{"compound": "VReF6", "space_group": "R-3, No. 148", "method": "r2SCAN+U", "computed bandgap [eV]": 1.41}
{"compound": "SbH2SCl3", "space_group": "P21/m, No. 11", "method": "r2SCAN+D4", "crystal density [g/cc]": 2.60, "formation energy with respect to competing phases [meV/atom]": 2}
{"compound": "Sr2IrVO6", "space_group": "C2/m, No. 12", "method": "DFT (r2SCAN)", "formation energy from the elements [eV atom⁻¹]": -2.46}
{"compound": "UBeSi", "space_group": "P63/mmc", "method": "DFT (PBE)", "maximum local magnetic moment [Bohr magnetons]": 1.79, "magnetization [T]": 0.49, "spin polarization ratio at the Fermi energy (absolute value) [%]": 88, "min(E_non-FM) − E_FM [meV per magnetic atom]": 13}
{"compound": "NiMnTeO6", "space_group": "P312, No. 149", "method": "r2SCAN+U", "volume per atom [Å³ per atom]": 10.1}
{"compound": "AgAuI2", "space_group": "C2/m", "method": "hybrid DFT (HSE06)", "computed minimum direct energy gap [eV]": 3.20}
{"compound": "A15 Cr3Ir", "method": "DFT (PBE)", "maximum local magnetic moment [Bohr magnetons]": 1.04, "magnetization [T]": 0.00, "spin polarization ratio at the Fermi energy (absolute value) [%]": 0.0, "min(E_non-FM) − E_FM [meV per magnetic atom]": -17}
{"compound": "BaAu2", "space_group": "Pnma", "method": "DFT (PBE)", "volume per atom [Å³ per atom]": 30.2, "measured": "BaAu2 (P6/mmm): volume = 27.44 Å³/atom (diffraction)"}
{"compound": "RbAsO2", "space_group": "Pbcm, No. 57", "method": "r2SCAN+rVV10", "compression modulus [GPa]": 25}
{"compound": "YMnCo4", "space_group": "P-6m2, No. 187", "method": "DFT (r2SCAN)", "volume per atom [Å³ per atom]": 14.3}
{"compound": "Sr2FeRuO6", "space_group": "I4/m, No. 87", "method": "DFT (PBE)", "computed minimum direct energy gap [eV]": 0.12}
{"compound": "elpasolite Rb2NaAlF6", "method": "hybrid DFT (HSE06)", "computed bandgap [eV]": 9.48}
{"compound": "AgGaSiSe4", "space_group": "Pc, No. 7", "method": "r2SCAN+rVV10", "formation energy from the elements [eV atom⁻¹]": -0.52}
{"compound": "NiMnO3", "space_group": "Cmcm, No. 63", "method": "r2SCAN+rVV10", "remark": "the magnetic order is undecided", "maximum local magnetic moment [Bohr magnetons]": 2.51, "magnetization [T]": 0.26, "min(E_non-FM) − E_FM [meV per magnetic atom]": -37.4, "measured": "NiMnO3 (R-3): ordered moment = 2.2 μB (for Mn, neutron diffraction); NiMnO3 (ilmenite, R-3): saturation magnetisation = 0.126 T (298 K)"}
{"compound": "Ca2LaCu6", "space_group": "P6/mmm, No. 191", "method": "DFT (r2SCAN)", "compression modulus [GPa]": 61}
{"compound": "CrO2F2", "space_group": "Fmm2", "method": "r2SCAN+rVV10", "net magnetic moment μ [μ_B/atom]": 0.00}
{"compound": "Co6IrPt", "space_group": "Fm-3m, No. 225", "method": "DFT (r2SCAN)", "maximum local magnetic moment [Bohr magnetons]": 2.13, "magnetization [T]": 1.61, "spin polarization ratio at the Fermi energy (absolute value) [%]": 65, "min(E_non-FM) − E_FM [meV per magnetic atom]": 145}
{"compound": "YI9", "space_group": "R-3c, No. 167", "method": "r2SCAN+rVV10", "net magnetic moment μ [μ_B/atom]": 0.00}
{"compound": "Sm2MgO2Se2", "space_group": "P42/nmc, No. 137", "method": "DFT (PBE)", "remark": "4f moments left out", "net magnetic moment μ [μ_B/atom]": 0.00}
{"compound": "Ti3Pd3GeP2", "space_group": "P-62m", "method": "DFT (r2SCAN)", "volume per atom [Å³ per atom]": 14.7}
{"compound": "HoCrB4", "space_group": "Cmmm, No. 65", "method": "DFT (PBE)", "volume per atom [Å³ per atom]": 9.7}
{"compound": "TiNbIr3Zn", "space_group": "P4/nmm, No. 129", "method": "DFT (r2SCAN)", "compression modulus [GPa]": 254}
{"compound": "Sr2Mn3PN3", "space_group": "Imm2, No. 44", "method": "DFT (r2SCAN)", "volume per atom [Å³ per atom]": 16.4}
{"compound": "PdSiBr7", "space_group": "P-1, No. 2", "method": "r2SCAN+rVV10", "formation energy from the elements [eV atom⁻¹]": -0.60}
{"compound": "PaCuSi", "space_group": "P63/mmc, No. 194", "method": "DFT (r2SCAN)", "volume per atom [Å³ per atom]": 18.2}
{"compound": "PrNi4Cd", "space_group": "F-43m, No. 216", "method": "DFT (r2SCAN)", "remark": "4f moments left out", "net magnetic moment μ [μ_B/atom]": 0.14}
{"compound": "Cs2CaH4", "space_group": "I4/mmm, No. 139", "method": "DFT (r2SCAN)", "crystal density [g/cc]": 3.13, "formation energy with respect to competing phases [meV/atom]": -5}
{"compound": "Mn4Al", "space_group": "P213, No. 198", "method": "DFT (r2SCAN)", "formation energy from the elements [eV atom⁻¹]": -0.09}
{"compound": "BaMgZnBi2", "space_group": "P3m1, No. 156", "method": "HSE06+D3", "net magnetic moment μ [μ_B/atom]": 0.00}
{"compound": "Ir2NiSi", "space_group": "Pnma, No. 62", "system": "copper interstitial defect", "method": "DFT (r2SCAN)", "E_bind (single Cu interstitial) [eV]": -2.36, "change in cell volume induced by one extra copper atom [Å³]": 13.0, "change in total magnetic moment of the cell on adding one Cu atom [Bohr magnetons]": 1.61}
{"compound": "NaCo5O6", "space_group": "P1, No. 1", "method": "r2SCAN+U", "maximum local magnetic moment [Bohr magnetons]": 2.76, "magnetization [T]": 0.16, "min(E_non-FM) − E_FM [meV per magnetic atom]": -85}
{"compound": "AuBr3", "space_group": "P21/c, No. 14", "method": "r2SCAN+rVV10", "volume per atom [Å³ per atom]": 30.1}